DFT results

We ran optB86b-vdW on Co3O4 in Fd-3m and found that its orientation-averaged shear modulus G is 80.6 GPa, its isotropic Young's modulus is 215 GPa, its isotropic Poisson's ratio is 0.335, its elastic stiffness coefficient c$_{11}$ is 310 GPa, its elastic stiffness coefficient c$_{12}$ is 171 GPa and its elastic stiffness coefficient c$_{13}$ is 171 GPa. Measurements on it find a shear modulus of 83.7 GPa (polycrystal, 295 K, resonant ultrasound spectroscopy), a Young's modulus of 219 GPa (polycrystal, 295 K, resonant ultrasound spectroscopy) and a Poisson's ratio of 0.308 (polycrystal, 295 K, resonant ultrasound spectroscopy).
We ran HSE06 on A15 Mo3Si in Pm-3n and found that its orientation-averaged shear modulus G is 150 GPa, its isotropic Young's modulus is 383 GPa, its isotropic Poisson's ratio is 0.274, its elastic stiffness coefficient c$_{11}$ is 532 GPa, its elastic stiffness coefficient c$_{12}$ is 157 GPa and its elastic stiffness coefficient c$_{13}$ is 157 GPa. In experiments on it, the Young's modulus is 294.2 GPa (293 K) and the C11 is 505 GPa (single crystal, nanoindentation).
When Ti2SnC MAX phase in P63/mmc is calculated with vdW-DF-cx, the orientation-averaged shear modulus G is 100 GPa, the isotropic Young's modulus is 245 GPa, the isotropic Poisson's ratio is 0.223, the elastic stiffness coefficient c$_{11}$ is 277 GPa, the elastic stiffness coefficient c$_{12}$ is 86.7 GPa and the elastic stiffness coefficient c$_{13}$ is 80.2 GPa. In experiments on it, the shear modulus is 83.9 GPa, the Young's modulus is 207.4 GPa and the Poisson's ratio is 0.24.
We ran HSEsol on mullite-type BiMn$_{2}$O$_{5}$ and found that its orientation-averaged shear modulus G is 79.8 GPa, its isotropic Young's modulus is 205 GPa, its isotropic Poisson's ratio is 0.284, its elastic stiffness coefficient c$_{11}$ is 175 GPa, its elastic stiffness coefficient c$_{12}$ is 116 GPa and its elastic stiffness coefficient c$_{13}$ is 94.2 GPa.
When scheelite-type BaWO4 in I41/a is calculated with PBEsol, the orientation-averaged shear modulus G is 25.3 GPa, the isotropic Young's modulus is 67.0 GPa, the isotropic Poisson's ratio is 0.322, the elastic stiffness coefficient c$_{11}$ is 97.9 GPa, the elastic stiffness coefficient c$_{12}$ is 58.2 GPa and the elastic stiffness coefficient c$_{13}$ is 43.9 GPa.
When honeycomb Li$_{2}$IrO$_{3}$ is calculated with HSE06+D3, the orientation-averaged shear modulus G is 60.9 GPa, the isotropic Young's modulus is 157 GPa, the isotropic Poisson's ratio is 0.289, the elastic stiffness coefficient c$_{11}$ is 190 GPa, the elastic stiffness coefficient c$_{12}$ is 102 GPa and the elastic stiffness coefficient c$_{13}$ is 71.8 GPa.
We ran BLYP on uvarovite garnet Ca$_{3}$Cr$_{2}$Si$_{3}$O$_{12}$ and found that its orientation-averaged shear modulus G is 83.8 GPa, its isotropic Young's modulus is 209 GPa, its isotropic Poisson's ratio is 0.246, its elastic stiffness coefficient c$_{11}$ is 265 GPa, its elastic stiffness coefficient c$_{12}$ is 72.9 GPa and its elastic stiffness coefficient c$_{13}$ is 72.9 GPa. Measurements on it find a shear modulus of 92 GPa (uvarovite garnet), a C11 of 304 GPa (uvarovite, garnet, single crystal, 298 K) and a C12 of 91 GPa (uvarovite, garnet, single crystal, 298 K).
When rock-salt SnTe in No. 225 is calculated with revPBE+D3, the orientation-averaged shear modulus G is 30.7 GPa, the isotropic Young's modulus is 75.8 GPa, the isotropic Poisson's ratio is 0.234, the elastic stiffness coefficient c$_{11}$ is 147 GPa, the elastic stiffness coefficient c$_{12}$ is -2.1 GPa and the elastic stiffness coefficient c$_{13}$ is -2.1 GPa. Measurements on it find a shear modulus of 20.8 GPa (isotropic average of measured elastic constants), a Young's modulus of 51.2 GPa (ultrasonic pulse echo), a Poisson's ratio of 0.3 (ultrasonic pulse echo), a C11 of 112.5 GPa (298 K) and a C12 of 7.5 GPa (298 K).
When LaPO4 in P21/c is calculated with PBEsol, the orientation-averaged shear modulus G is 52.4 GPa, the isotropic Young's modulus is 136 GPa, the isotropic Poisson's ratio is 0.301, the elastic stiffness coefficient c$_{11}$ is 250 GPa, the elastic stiffness coefficient c$_{12}$ is 73.3 GPa and the elastic stiffness coefficient c$_{13}$ is 70.4 GPa. When it is measured, the shear modulus is 58 GPa (polycrystal), the Young's modulus is 133 GPa (monazite) and the Poisson's ratio is 0.28 (monazite).
When WB4 in P63/mmc is calculated with LDA, the orientation-averaged shear modulus G is 230 GPa, the isotropic Young's modulus is 557 GPa, the isotropic Poisson's ratio is 0.210, the elastic stiffness coefficient c$_{11}$ is 593 GPa, the elastic stiffness coefficient c$_{12}$ is 138 GPa and the elastic stiffness coefficient c$_{13}$ is 113 GPa.
We ran vdW-DF-cx on orthorhombic BeSiN$_{2}$ and found that its orientation-averaged shear modulus G is 173 GPa, its isotropic Young's modulus is 412 GPa, its isotropic Poisson's ratio is 0.192, its elastic stiffness coefficient c$_{11}$ is 492 GPa, its elastic stiffness coefficient c$_{12}$ is 121 GPa and its elastic stiffness coefficient c$_{13}$ is 76.9 GPa.
When indium phosphide (InP) is calculated with PBE0, the orientation-averaged shear modulus G is 36.2 GPa, the isotropic Young's modulus is 92.6 GPa, the isotropic Poisson's ratio is 0.281, the elastic stiffness coefficient c$_{11}$ is 102 GPa, the elastic stiffness coefficient c$_{12}$ is 54.7 GPa and the elastic stiffness coefficient c$_{13}$ is 54.7 GPa. Experiment gives it a shear modulus of 36.5 GPa (zincblende, isotropic polycrystal average), a Young's modulus of 86 GPa, a Poisson's ratio of 0.292 (isotropic average of measured elastic constants), a C11 of 102.2 GPa (zinc blende, 300 K) and a C12 of 57.6 GPa (single crystal, 298 K).
We ran vdW-DF3-opt2 on orthorhombic gadolinium ferrite and found that its orientation-averaged shear modulus G is 72.0 GPa, its isotropic Young's modulus is 190 GPa, its isotropic Poisson's ratio is 0.319, its elastic stiffness coefficient c$_{11}$ is 264 GPa, its elastic stiffness coefficient c$_{12}$ is 144 GPa and its elastic stiffness coefficient c$_{13}$ is 135 GPa.
We ran optB88-vdW on zircon-type BiVO$_{4}$ and found that its orientation-averaged shear modulus G is 35.3 GPa, its isotropic Young's modulus is 96.2 GPa, its isotropic Poisson's ratio is 0.365, its elastic stiffness coefficient c$_{11}$ is 200 GPa, its elastic stiffness coefficient c$_{12}$ is 43.0 GPa and its elastic stiffness coefficient c$_{13}$ is 85.6 GPa.
When potassium lead chloride (KPb$_{2}$Cl$_{5}$) in No. 14 is calculated with vdW-DF-cx (remark: it relaxed far from the starting structure), the orientation-averaged shear modulus G is 12.4 GPa, the isotropic Young's modulus is 32.2 GPa, the isotropic Poisson's ratio is 0.297, the elastic stiffness coefficient c$_{11}$ is 44.9 GPa, the elastic stiffness coefficient c$_{12}$ is 21.8 GPa and the elastic stiffness coefficient c$_{13}$ is 21.4 GPa. Experiment gives it a shear modulus of 14.3 GPa (monoclinic, G66 component) and a Young's modulus of 24.9 GPa (single crystal, E2, along axis 2, approximate).
When cubic NiO is calculated with r2SCAN0, the orientation-averaged shear modulus G is 119 GPa, the isotropic Young's modulus is 305 GPa, the isotropic Poisson's ratio is 0.276, the elastic stiffness coefficient c$_{11}$ is 422 GPa, the elastic stiffness coefficient c$_{12}$ is 129 GPa and the elastic stiffness coefficient c$_{13}$ is 129 GPa. In the lab, NiO (Fm-3m) shows a shear modulus of 90.77 GPa (single crystal, 298 K), a Young's modulus of 220 GPa (298 K, fully dense), a Poisson's ratio of 0.28 (single crystal, 298 K), a C11 of 270 GPa and a C12 of 125 GPa.
When dolomite CaMg(CO$_{3}$)$_{2}$ in No. 148 is calculated with B3LYP, the orientation-averaged shear modulus G is 46.7 GPa, the isotropic Young's modulus is 120 GPa, the isotropic Poisson's ratio is 0.283, the elastic stiffness coefficient c$_{11}$ is 200 GPa, the elastic stiffness coefficient c$_{12}$ is 66.6 GPa and the elastic stiffness coefficient c$_{13}$ is 54.8 GPa. In the lab, it shows a shear modulus of 45 GPa (dolomite, isotropic polycrystal average), a Young's modulus of 116.6 GPa (dolomite), a Poisson's ratio of 0.292 (trigonal, 298 K, Hill average from measured single-crystal stiffnesses, ultrasonic pulse), a C11 of 205 GPa (ultrasonic), a C12 of 71 GPa (ultrasonic) and a C13 of 59 GPa (Brillouin scattering).
We ran rev-vdW-DF2 on calcium boride (CaB$_{6}$) in No. 221 and found that its orientation-averaged shear modulus G is 84.4 GPa, its isotropic Young's modulus is 214 GPa, its isotropic Poisson's ratio is 0.267, its elastic stiffness coefficient c$_{11}$ is 440 GPa, its elastic stiffness coefficient c$_{12}$ is 9.5 GPa and its elastic stiffness coefficient c$_{13}$ is 9.5 GPa. When CaB6 (Pm-3m) is measured, the Young's modulus is 452 GPa (CaB6 type).
We ran MS2 on B2 NiAl in Pm-3m and found that its orientation-averaged shear modulus G is 73.8 GPa, its isotropic Young's modulus is 195 GPa, its isotropic Poisson's ratio is 0.317, its elastic stiffness coefficient c$_{11}$ is 219 GPa, its elastic stiffness coefficient c$_{12}$ is 156 GPa and its elastic stiffness coefficient c$_{13}$ is 156 GPa. Experiment gives it a shear modulus of 71.5 GPa (B2, 298 K), a Young's modulus of 188 GPa, a Poisson's ratio of 0.318 (ultrasonic pulse-echo), a C11 of 204.6 GPa (single crystal) and a C12 of 143.2 GPa (single crystal).
We ran r2SCAN on MnWO4 in P2/c and found that its orientation-averaged shear modulus G is 57.6 GPa, its isotropic Young's modulus is 152 GPa, its isotropic Poisson's ratio is 0.318, its elastic stiffness coefficient c$_{11}$ is 202 GPa, its elastic stiffness coefficient c$_{12}$ is 93.6 GPa and its elastic stiffness coefficient c$_{13}$ is 107 GPa.
We ran MS2 on L10 TiAl and found that its orientation-averaged shear modulus G is 77.4 GPa, its isotropic Young's modulus is 189 GPa, its isotropic Poisson's ratio is 0.224, its elastic stiffness coefficient c$_{11}$ is 214 GPa, its elastic stiffness coefficient c$_{12}$ is 59.4 GPa and its elastic stiffness coefficient c$_{13}$ is 78.8 GPa. In the lab, TiAl (γ, P4/mmm) shows a shear modulus of 75.7 GPa (298 K), a Young's modulus of 170 GPa (298 K, approximate) and a Poisson's ratio of 0.238.
When C15 CaAl$_{2}$ is calculated with BEEF-vdW, the orientation-averaged shear modulus G is 42.4 GPa, the isotropic Young's modulus is 102 GPa, the isotropic Poisson's ratio is 0.203, the elastic stiffness coefficient c$_{11}$ is 115 GPa, the elastic stiffness coefficient c$_{12}$ is 28.3 GPa and the elastic stiffness coefficient c$_{13}$ is 28.3 GPa. Measurements on it find a Young's modulus of 85.5 GPa (nanoindentation) and a C11 of 97 GPa.
We ran SCAN on cubic SrF$_{2}$ in No. 225 and found that its orientation-averaged shear modulus G is 37.7 GPa, its isotropic Young's modulus is 98.0 GPa, its isotropic Poisson's ratio is 0.301, its elastic stiffness coefficient c$_{11}$ is 136 GPa, its elastic stiffness coefficient c$_{12}$ is 54.7 GPa and its elastic stiffness coefficient c$_{13}$ is 54.7 GPa. Experiment gives it a shear modulus of 34.6 GPa (300 K, Hill average of single-crystal elastic constants), a Young's modulus of 89 GPa, a Poisson's ratio of 0.29, a C11 of 123.5 GPa (fluorite, single crystal, 300 K, ultrasonic) and a C12 of 43.1 GPa (CaF2 type, single crystal, 298 K).
We ran LDA on EuF2 in Fm-3m and found that its orientation-averaged shear modulus G is 33.8 GPa, its isotropic Young's modulus is 90.3 GPa, its isotropic Poisson's ratio is 0.333, its elastic stiffness coefficient c$_{11}$ is 136 GPa, its elastic stiffness coefficient c$_{12}$ is 67.7 GPa and its elastic stiffness coefficient c$_{13}$ is 67.7 GPa. In experiments on it, the shear modulus is 30.79 GPa (fluorite, single crystal, 300 K, Hill average of single-crystal constants, ultrasonic pulse), the Poisson's ratio is 0.294 (fluorite, 300 K, Hill average, ultrasonic pulse), the C11 is 107.4 GPa (fluorite, single crystal, 300 K, ultrasonic) and the C12 is 50.1 GPa (fluorite, single crystal, 77 K, ultrasonic).
We ran rev-vdW-DF2 on hexagonal CdS and found that its orientation-averaged shear modulus G is 15.7 GPa, its isotropic Young's modulus is 43.1 GPa, its isotropic Poisson's ratio is 0.374, its elastic stiffness coefficient c$_{11}$ is 78.9 GPa, its elastic stiffness coefficient c$_{12}$ is 49.1 GPa and its elastic stiffness coefficient c$_{13}$ is 41.8 GPa. Measurements on it find a shear modulus of 15 GPa (hexagonal, polycrystal, 293 K), a Young's modulus of 42 GPa (hexagonal, 293 K, polycrystal average from single-crystal data), a Poisson's ratio of 0.38 (hexagonal, 293 K, polycrystal average from single-crystal data), a C11 of 84.31 GPa (B4 (α-ZnS type), 300 K), a C12 of 54 GPa and a C13 of 46.2 GPa (hexagonal, single crystal).
We ran vdW-DF2 on NaNO2 in Imm2 and found that its orientation-averaged shear modulus G is 12.6 GPa, its isotropic Young's modulus is 33.2 GPa, its isotropic Poisson's ratio is 0.313, its elastic stiffness coefficient c$_{11}$ is 36.5 GPa, its elastic stiffness coefficient c$_{12}$ is 22.7 GPa and its elastic stiffness coefficient c$_{13}$ is 12.7 GPa.
When Li in Im-3m is calculated with BEEF-vdW, the orientation-averaged shear modulus G is 5.01 GPa, the isotropic Young's modulus is 13.6 GPa, the isotropic Poisson's ratio is 0.360, the elastic stiffness coefficient c$_{11}$ is 17.6 GPa, the elastic stiffness coefficient c$_{12}$ is 15.5 GPa and the elastic stiffness coefficient c$_{13}$ is 15.5 GPa. When Li (Im-3m) is measured, the shear modulus is 4.3 GPa (bcc), the Young's modulus is 11.7 GPa (bcc), the Poisson's ratio is 0.362, the C11 is 13.5 GPa (cubic, single crystal, 298 K, adiabatic) and the C12 is 11.3 GPa (single crystal).
When C49 ZrSi$_{2}$ is calculated with vdW-DF3-opt2, the orientation-averaged shear modulus G is 97.8 GPa, the isotropic Young's modulus is 234 GPa, the isotropic Poisson's ratio is 0.197, the elastic stiffness coefficient c$_{11}$ is 240 GPa, the elastic stiffness coefficient c$_{12}$ is 78.4 GPa and the elastic stiffness coefficient c$_{13}$ is 88.9 GPa. In the lab, ZrSi2 (Cmcm) shows a Young's modulus of 234.8 GPa (orthorhombic) and a Poisson's ratio of 0.22.
When hcp Mg in No. 194 is calculated with SCAN, the orientation-averaged shear modulus G is 21.9 GPa, the isotropic Young's modulus is 55.5 GPa, the isotropic Poisson's ratio is 0.265, the elastic stiffness coefficient c$_{11}$ is 72.9 GPa, the elastic stiffness coefficient c$_{12}$ is 29.0 GPa and the elastic stiffness coefficient c$_{13}$ is 22.0 GPa. Measurements on Mg (P63/mmc) find a shear modulus of 17.7 GPa (hexagonal), a Young's modulus of 45 GPa (hcp, 298 K), a Poisson's ratio of 0.28 (hcp), a C11 of 59.3 GPa (at room temperature, on a single crystal), a C12 of 25.6 GPa (hexagonal, single crystal, 298 K) and a C13 of 21.7 GPa (single crystal, 298 K, adiabatic, ultrasonic pulse).
We ran vdW-DF2 on Co$_{3}$Al$_{2}$Si$_{3}$O$_{12}$ in No. 230 and found that its orientation-averaged shear modulus G is 79.3 GPa, its isotropic Young's modulus is 204 GPa, its isotropic Poisson's ratio is 0.283, its elastic stiffness coefficient c$_{11}$ is 268 GPa, its elastic stiffness coefficient c$_{12}$ is 100 GPa and its elastic stiffness coefficient c$_{13}$ is 100 GPa.
When delafossite CoPdO2 in R-3m is calculated with PBE+U, the orientation-averaged shear modulus G is 89.7 GPa, the isotropic Young's modulus is 234 GPa, the isotropic Poisson's ratio is 0.307, the elastic stiffness coefficient c$_{11}$ is 308 GPa, the elastic stiffness coefficient c$_{12}$ is 112 GPa and the elastic stiffness coefficient c$_{13}$ is 124 GPa.
We ran BEEF-vdW on alpha-Zr in P63/mmc and found that its orientation-averaged shear modulus G is 37.1 GPa, its isotropic Young's modulus is 98.5 GPa, its isotropic Poisson's ratio is 0.327, its elastic stiffness coefficient c$_{11}$ is 150 GPa, its elastic stiffness coefficient c$_{12}$ is 62.5 GPa and its elastic stiffness coefficient c$_{13}$ is 65.6 GPa. When it is measured, the shear modulus is 34 GPa (polycrystal), the Young's modulus is 96.5 GPa (tempered at 650 F), the Poisson's ratio is 0.34 (alpha, hcp), the C11 is 143.4 GPa (single crystal, ultrasonic), the C12 is 72.8 GPa (hcp, single crystal, 298 K) and the C13 is 65.3 GPa (single crystal, 298 K).